Computed values

Formula	Symmetry	Case	Functional	Remark	Result	measured
La2PdCuO6	-	(11-20) film, about 8 Å thick	HSE06	doubtful	ionisation energy 6.20 eV	-
MgSbSe2I	C2/m	(010) surface, 8.1 Å film	LDA	-	theoretical band gap E_g 1.52 eV	-
infinite-layer SrCuO2	P4/mmm	Sc substituting for Sr, 1 in 8	SevenNet-l3i5 (machine-learned potential)	-	substitutional energy -1.67 eV	-
La2Ag3GaAl4	P-4m2	Ge substituting for Ga, 1 in 4	PBEsol	-	DOS near E_F (about ±0.4 eV) 0.466 states/eV per atom	-
tetragonal PdZnIn4	P4/mmm	Tl substitutional on In, 1 out of 16	SCAN+rVV10	doubtful: it includes the strain energy of another functional's geometry	substitutional energy 0.58 eV	-
tetragonal Li2ClBr	P-4m2	neutral Br monovacancy, 32-atom cell, chemical potentials of the pure elements	WC	doubtful: it includes the strain energy of another functional's geometry	formation energy E_f 4.17 eV	-
orthorhombic CsMg2Cd2As3	Pmmm	-	HSE06	-	theoretical largest spacing between adjacent energy levels near the Fermi level 1.329 eV; theoretical highest occupied to lowest unoccupied eigenvalue gap 1.329 eV	-
orthorhombic PtSn4	Ccce	-	WC	doubtful	DOS near E_F (about ±0.4 eV) 0.402 states/eV per atom	-
monoclinic Ba3ScAlBi4	Cm	-	r²SCAN	-	mass per unit volume 6.358 g/cm3; mean nearest-neighbour (NN) spacing 3.023 Å; unit-cell edge length a 16.00 Å; b lattice parameter 4.787 Å; cell length c 10.71 Å; conventional unit cell angle β 122.8 °	-
tetragonal nickel monoaluminide	I4_1/amd	neutral O in an interstitial position, 36-atom supercell, Ni-rich conditions	HSE06	doubtful: it includes the strain energy of another functional's geometry	formation energy E_f -0.40 eV	-
Ta3GaC	Cmcm	Hf substituting for Ta (15-fold site), 1 in 18	HSE06	doubtful: it includes the strain energy of another functional's geometry	substitutional energy -0.23 eV	-
orthorhombic strontium stannate	C222_1	Cl substitutional on O (site 1 of 4), 1 out of 24	HSE06	-	theoretical largest spacing between adjacent energy levels near the Fermi level 2.977 eV; theoretical highest occupied to lowest unoccupied eigenvalue gap 0.000 eV	undoped SrSnO3 (Pnma): optical gap 4.1 eV (roughly, an indirect gap, at an unstated temperature)
monoclinic In2NP	Cm	Se substitutional on P (site 3 of 3), 1 out of 9	r²SCAN	-	substitutional energy -0.46 eV	-
trigonal InGeO3(10-10) slab	P-31m	13.9 Å thick film	PBEsol	-	ionisation energy 5.67 eV	-
monoclinic Sr2Ru3O8	C2/m	neutral Ru monovacancy (site 1 of 2), periodic cell with 26 atoms	PBEsol+DMFT	-	largest persistent d-electron local moment in the paramagnet 2.454 μ_B; maximum instantaneous local moment of a d shell 2.744 μ_B	-
monoclinic Mg2Pd2In3(100) slab	C2/m	13.7 Å thick film	r²SCAN	-	vacuum work function 4.06 eV	-
hexagonal Ba3Sr2Sb3	P6_3/mcm	-	PBEsol	-	DOS near E_F (about ±0.4 eV) 0.478 states/eV per atom	-
TiNi3Zn2	P4/mmm	-	r²SCAN	-	V/N 12.1 Å³ per atom	-
triclinic Li3Tl12SF14	P1	-	LMBJ	-	highest spin moment of any atom 0.425 μ_B	-
Hf2TiS5Se	-	Sb substitutional on Hf (next to 6 S) in a sheet, 16.7% Sb substitution	sX-LDA	-	highest spin moment of any atom 0.119 μ_B	-
rhombohedral BaSb2B2O7	R32	-	HSE06	-	hole effective mass m_h* harmonically averaged over directions 1.111 mₑ	-
Hf2O	Pnnm	(010) surface, 8.5 Å film	r2SCAN+D3(BJ)	-	theoretical band gap E_g 0.00 eV	-
monoclinic Mo4S5Te3	Pm	neutral Mo-on-Te antisite (site 1 of 3), periodic cell with 24 atoms	rVV10	-	M_tot per cell 2 μ_B; highest spin moment of any atom 1.326 μ_B	-
Pt3AgCu8	-	slab model of the (001) surface, ≈13-Å-thick layer, film plane {111} in the underlying cubic frame, outermost Cu exchanged for Ni	r²SCAN	doubtful	highest spin moment of any atom 0.900 μ_B	-
cubic Ag3VTe4	P-43m	-	vdW-DF3-opt2	doubtful: it includes the strain energy of another functional's geometry	ΔH_f -0.05 eV atom⁻¹	-
monoclinic VAl2Cl8	C2/c	-	rVV10	-	highest spin moment of any atom 2.552 μ_B	-
CaMg5As4	P-3m1	-	PET-OMAD-S (machine-learned potential)	-	elastic stiffness constant C44 31.39 GPa; Poisson's ratio (Hill) 0.263; longitudinal sound speed in the polycrystalline material 5.105 km s⁻¹; shear sound speed (polycrystalline) 2.895 km s⁻¹; Debye temperature from elastic wave velocities 342.4 K	-
hexagonal Ni2Cu7	P-62m	Pd substitutional on Cu (13-fold site), 4.76% Pd substitution	r²SCAN	-	unit-cell edge length a 6.928 Å; cell length c 2.471 Å; ⟨d_NN⟩ (dopant site, 13-fold coordination) 2.595 Å; ΔV/V (per-atom volumes) 1.236 %	-
CaMgSc4O8	R3m	neutral O vacancy (next to 4 Sc), 28-atom cell, from the pure elements	PBEsol	-	formation energy E_f 6.74 eV	-
orthorhombic Fe5Ni6Ge(001) slab	Immm	10.5 Å thick film	PBEsol	-	mean nearest-neighbour (NN) spacing 2.438 Å; geometric slab thickness excluding atomic radii 8.903 Å; min. internuclear distance 2.423 Å	-
orthorhombic Mo2SSe3	Pmc2_1	2D sheet, 2L	optB86b-vdW	doubtful	electron affinity (EA) 4.49 eV	-
NiO2	-	Cl substituting for O in a sheet, 1 in 24	r2SCAN+rVV10	-	M_tot per cell 1 μ_B	-